Calculated properties

DFT-HSE06 gives Ni5GeAs (space group P4/mmm) a calculated bandgap of 0.0 eV. DFT-HSE06 predicts that ScZrN2 (space group P4/mmm) has a calculated bandgap of 0.0 eV. WC predicts that NaAuS2 (space group Cmcm) has a calculated bandgap of 0.2 eV. PBEsol+DMFT predicts that Ni5Ag3 (space group Fmmm) has a calculated bandgap of 0.0 eV. evGW0@r2SCAN gives In2Ge2O7 (space group C2/m) (at 9 GPa) a calculated bandgap of 4.8 eV. In experiments on In2Ge2O7 (C2/m) at ambient pressure, the band gap is 4.43 eV. optPBE-vdW gives Cd5Zn2Se7 (space group R3m) a calculated bandgap of 0.5 eV. PBEsol+DMFT gives NbVS4 (space group C2/m) a calculated bandgap of 0.0 eV. DFT-PBEsol gives Cu2ZnGaTe4 (space group I-4) (-1% [100] uniaxial strain) a calculated bandgap of 0.0 eV. DFT-PBEsol predicts that Sr3ZnBi2O9 (space group P-3m1) has a calculated bandgap of 0.0 eV. GLLB-SC gives K2TeBrCl5 (space group I4mm) (+2.4% [100] uniaxial strain) a calculated bandgap of 3.6 eV. evGW0@r2SCAN predicts that SnAl2O4 (space group Cmcm) has a calculated bandgap of 3.1 eV. DFT-PBEsol gives Fe4CoNi15 (space group P4/mmm) a calculated bandgap of 0.0 eV. DFT-HSE06 predicts that HfFe4Cu (space group F-43m) has a calculated bandgap of 0.0 eV. HISS+SOC gives NaHgPbSb (space group F-43m) a calculated bandgap of 0.0 eV. GW (G0W0 from HSE06) predicts that B6P5As (space group Cm) ([001], [010] shear strain component = +2.25%) has a calculated bandgap of 1.8 eV. DFT-r2SCAN predicts that Ta3VAu2 (space group P1) has a calculated bandgap of 0.0 eV. DFT-HSE06 predicts that Ru3Pt (space group Imm2) (using the Ru3Ni cell parameters) has a calculated bandgap of 0.0 eV. PBEsol0 gives C36H32O4 (space group P-1) (under 1 GPa) a calculated bandgap of 4.9 eV. DFT-HSE06 predicts that trilithium phosphate (space group I-42m) has a calculated bandgap of 8.1 eV. Experiment gives Li3PO4 (Pnma) an optical gap of 8.16 eV (single crystal, 293 K, optical absorption edge at K = 100 cm-1). B3PW91 predicts that ScB3N4 (space group P-43m) (P-43m configuration) has a calculated bandgap of 4.6 eV. DFT-r2SCAN gives M-carbon (C) (space group C2/m) a calculated bandgap of 3.7 eV. When C (diamond) is measured, the band gap is 5.47 eV (near room temperature). TM gives C20H20F6O4PS12 (space group P-1) a calculated bandgap of 0.0 eV. DFT-r2SCAN gives Fr2NiH4 (space group I4/mmm) a calculated bandgap of 1.2 eV. evGW0@r2SCAN predicts that chlorine (space group Cmce) (under 6 GPa) has a calculated bandgap of 5.3 eV. DFT-r2SCAN predicts that Pb5S2SeTe2 (space group I4mm) (at 6 GPa) (remark: doubtful: the gap is so narrow that the bands may be crossed or inverted) has a calculated bandgap of 0.1 eV. BLYP gives BaBi2 (space group Fd-3m) a calculated bandgap of 0.0 eV. rev-vdW-DF2 predicts that W3ZrS7Te (space group P3m1) (biaxial ε∥ = -1.6%, (0001) plane) has a calculated bandgap of 0.0 eV. PBEsol+DMFT predicts that LiSc2RuO6 (space group C2/m) has a calculated bandgap of 0.9 eV. HSEsol predicts that Cs2CrClBr5 (space group I4mm) (spins antiparallel between neighbouring (101) planes) has a calculated bandgap of 0.0 eV. DFT-HSE06 predicts that SrCoAlO6 (space group P-31c) has a calculated bandgap of 0.0 eV. DFT-HSE06 predicts that MgY2Ag (space group I-4m2) has a calculated bandgap of 0.0 eV. r2SCAN+D3(BJ)-ATM gives wurtzite mercuric selenide (space group P6_3mc) a calculated bandgap of 0.0 eV. Experiment gives HgSe (F-43m) a band gap of 0.0 eV (zero-gap material).